DFT results

In the lab, unstrained LiLa2RuO6 (P21/c) shows an ordered moment of 2.2 μB (for Ru, give or take 0.2, by neutron diffraction). When double perovskite LiLa2RuO6 (-2.25% equibiaxial strain in (010)) is calculated with GGA-PBE, the hole mass (harmonic mean over directions) is 2.180 m_e, the largest spin moment on one atom is 1.455 μB, the energy relative to the unstrained cell is 6.975 meV/atom and the mean in-plane stress, positive in tension is -3.908 GPa.

We ran r²SCAN on hexagonal LaH3O3 and found that its mean electron effective mass is 0.61 electron masses.

When NaBiH6 in No. 148 (-1.5% equibiaxial strain in (0001)) is calculated with MACE-MPA-0 (machine-learned potential), the energy relative to the unstrained cell is 0.282 meV/atom and the mean in-plane stress, positive in tension is -0.194 GPa.

When Au2In6Sn in P-3m1 (+2.4% biaxial strain in the (0001) plane) is calculated with LAK (remark: doubtful), the density of states within about 0.4 eV of the Fermi level is 0.315 states/eV per atom.